Computed values

In experiments on CuNb3O8 (P21/c), the volume is 11.67 Å³/atom (diffraction). revTPSS gives CuNb$_{3}$O$_{8}$ (copper niobium oxide) (P2$_{1}$/c) a V/N of 11.6 Å3/atom. In the lab, SrGe2 (P-3m1) shows a volume of 25.11 Å³/atom (diffraction). LDA gives trigonal SrGe$_{2}$ a V/N of 23.8 Å3/atom. PBE0 gives rock-salt CaSe (Fm-3m) a V/N of 26.3 Å3/atom. Experiment gives Cs3Sb2Cl9 (P321) a volume of 33.68 Å³/atom (diffraction). r²SCAN gives alpha-Cs$_{3}$Sb$_{2}$Cl$_{9}$ (P321) a V/N of 33.9 Å3/atom. Measurements on KH (Fm-3m) find a volume of 23.15 Å³/atom (diffraction). optB86b-vdW gives KH (Fm-3m) a V/N of 22.1 Å3/atom. In the lab, SbI3 (R-3) shows a volume of 42.20 Å³/atom (diffraction). rev-vdW-DF2 gives rhombohedral SbI3 (R-3) a V/N of 41.1 Å3/atom. Experimentally, LiCuVO4 (Imma) has a volume of 10.29 Å³/atom (diffraction). HSE06 predicts that LiCuVO4 (Imma) has a V/N of 10.3 Å3/atom. In experiments on CuGaS2 (I-42d), the volume is 18.72 Å³/atom (diffraction). MS2 predicts that chalcopyrite CuGaS2 (I-42d) has a V/N of 18.6 Å3/atom. In experiments on NaInSe2 (R-3m), the volume is 23.79 Å³/atom (diffraction). optB86b-vdW predicts that NaInSe$_{2}$ (sodium indium selenide) (R$\bar{3}$m) has a V/N of 24.2 Å3/atom. Measurements on LiCrGe2O6 (P21/c) find a volume of 10.79 Å³/atom (295 K, diffraction). BEEF-vdW gives LiCrGe$_{2}$O$_{6}$ pyroxene a V/N of 11.3 Å3/atom. BLYP gives hexagonal Laves phase GdRu$_{2}$ a V/N of 18.9 Å3/atom. Measurements on RbH (Fm-3m) find a volume of 27.50 Å³/atom (diffraction). rev-vdW-DF2 predicts that rock-salt RbH has a V/N of 26.5 Å3/atom. When Na2MnGe2Se6 (I4/mcm) is measured, the volume is 26.19 Å³/atom (153 K, diffraction). optB86b-vdW gives Na$_{2}$MnGe$_{2}$Se$_{6}$ (I4/mcm) a V/N of 25.8 Å3/atom. Experimentally, CrCl2 (Pnnm) has a volume of 22.88 Å³/atom (diffraction). r2SCAN+U predicts that CrCl$_{2}$ (chromium chloride) (Pnnm) has a V/N of 23.5 Å3/atom. Measurements on TiNiSb (F-43m) find a volume of 16.92 Å³/atom (diffraction). revPBE+D3 predicts that half-Heusler TiNiSb has a V/N of 16.6 Å3/atom. Experiment gives In2Te3 (F-43m) a volume of 35.18 Å³/atom (diffraction). PET-OMat (a learned potential that was trained on PBE), at its own relaxed structure and not DFT's gives In$_{2}$Te$_{3}$ (indium telluride) (Imm2) a V/N of 38.3 Å3/atom. AM05 predicts that orthorhombic Al$_{2}$W$_{3}$O$_{12}$ has a V/N of 15.8 Å3/atom. Experimentally, RbBa2P5O15 (Pc) has a volume of 14.94 Å³/atom (173 K, diffraction). HSEsol predicts that RbBa$_{2}$P$_{5}$O$_{15}$ (Pc) has a V/N of 14.9 Å3/atom. Experiment gives RuSe2 (Pa-3) a volume of 17.41 Å³/atom (diffraction). vdW-DF3-opt2 predicts that pyrite-type RuSe$_{2}$ has a V/N of 17.7 Å3/atom. AFQMC gives spinel Ge$_{3}$N$_{4}$ (r2SCAN-optimized structure) (remark: in a supercell of 14 atoms, carried to the infinite crystal by the RPA) a V/N of 9.9 Å3/atom. vdW-DF-cx predicts that C14 YOs$_{2}$ (P6$_{3}$/mmc) has a V/N of 17.6 Å3/atom. vdW-DF2 predicts that SrIn$_{2}$As$_{2}$ (strontium indium arsenide) (P6$_{3}$/mmc) has a V/N of 32.0 Å3/atom. r2SCAN+D4 gives ReB4 (P63/mmc) a V/N of 8.0 Å3/atom. In the lab, CrSi (P213) shows a volume of 12.33 Å³/atom (diffraction). optB88-vdW predicts that FeSi-type CrSi has a V/N of 12.2 Å3/atom.